Simulation summary

Heusler NbRu2Al by PBEsol -> a 6.123 Å, ρ_calc 9.316 g/cc, average nearest-neighbor distance ⟨d_NN⟩ 2.652 Å, min. internuclear distance 2.652 Å [observed: a = 6.135 Å (diffraction)]
Si2CGe (space group R3m, #160) by PBEsol -> a 3.345 Å, cell parameter along the c axis 18.15 Å
SnSi3Ge4 (space group Cm, #8), point defect C_Ge (site 3 of 4), 12.5% C by PBE -> a 14.72 Å, lattice constant b 3.918 Å, cell parameter along the c axis 6.853 Å, mean distance between the dopant and its 4 nearest neighbours 2.105 Å, relative variation of the volume per atom -7.884 %
InGa3S4 (space group P3m1, #156) by r2SCAN+D3(BJ) -> a 3.644 Å, cell parameter along the c axis 15.68 Å
Zn2InAl3O8 (space group Cm, #8), point defect Cu_Zn (site 2 of 2), 1 in 4 by PBE -> a 17.29 Å, lattice constant b 3.170 Å, cell parameter along the c axis 5.532 Å, mean distance between the dopant and its 4 nearest neighbours 1.984 Å, relative variation of the volume per atom -0.138 %
Ge (germanium), point defect As_Ge, 12.5% As by r2SCAN -> a 5.734 Å, mean distance between the dopant and its 4 nearest neighbours 2.523 Å, relative variation of the volume per atom 3.148 %
double perovskite MgLa2TiO6 by PBE -> a 5.580 Å, lattice constant b 5.653 Å, cell parameter along the c axis 9.678 Å, ρ_calc 5.932 g/cc, average nearest-neighbor distance ⟨d_NN⟩ 2.076 Å, cell angle beta (conventional cell) 125.1 deg [observed: a = 5.564 Å (powder XRD, on the paper's own axes)]
Mo4SeTe7 (space group P3m1), W substituting for Mo (site 4 of 4), 1 in 12 by rev-vdW-DF2 -> a 3.506 Å, cell parameter along the c axis 27.86 Å, mean distance between the dopant and its 6 nearest neighbours 2.731 Å, relative variation of the volume per atom 0.009 %
GeBi2Sb2Te7 (space group P-3m1) by rev-vdW-DF2 -> a 4.346 Å, cell parameter along the c axis 23.83 Å
ScAlO3 (space group R32) by PBEsol -> a 5.063 Å, cell parameter along the c axis 13.56 Å, ρ_calc 3.969 g/cc, average nearest-neighbor distance ⟨d_NN⟩ 1.955 Å, average distance from Al to its 6 nearest neighbors 1.953 Å [observed: ScAlO3 (perovskite, Pnma): density = 4.28 g/cm³]
WMo3SSe7 (space group Cm) by r2SCAN+D3(BJ) -> a 13.07 Å, lattice constant b 3.288 Å, cell parameter along the c axis 11.38 Å, ρ_calc 7.247 g/cc, average nearest-neighbor distance ⟨d_NN⟩ 2.494 Å, cell angle beta (conventional cell) 98.21 deg
Sr2HfZrO6 (space group I4/m, #87) by PBE -> a 5.799 Å, cell parameter along the c axis 8.373 Å, ρ_calc 6.380 g/cc, average nearest-neighbor distance ⟨d_NN⟩ 2.200 Å, min. internuclear distance 2.088 Å
WTi4C5 (space group R-3m, #166), point defect Ag_Ti (site 2 of 2), 8.33% Ag by PBEsol -> a 3.055 Å, cell parameter along the c axis 37.45 Å, mean distance between the dopant and its 6 nearest neighbours 2.266 Å, relative variation of the volume per atom 1.270 %
MgZn5O6 (space group Cm, #8), point defect N_O (site 5 of 6), 16.7% N by PBE -> a 17.13 Å, lattice constant b 3.243 Å, cell parameter along the c axis 5.323 Å, mean distance between the dopant and its 4 nearest neighbours 1.975 Å, relative variation of the volume per atom -0.390 %
Cs2ClBr (space group R-3m), S substituting for Br, 1 in 7 by PBE -> a 5.093 Å, cell parameter along the c axis 25.15 Å, mean distance between the dopant and its 6 nearest neighbours 3.633 Å, relative variation of the volume per atom -0.420 %
Na3BN2 (space group P21/c, #14) by r2SCAN -> a 5.673 Å, lattice constant b 7.879 Å, cell parameter along the c axis 7.808 Å [observed: a = 5.724, b = 7.944, c = 7.893 Å (X-ray powder diffraction, on the paper's own axes)]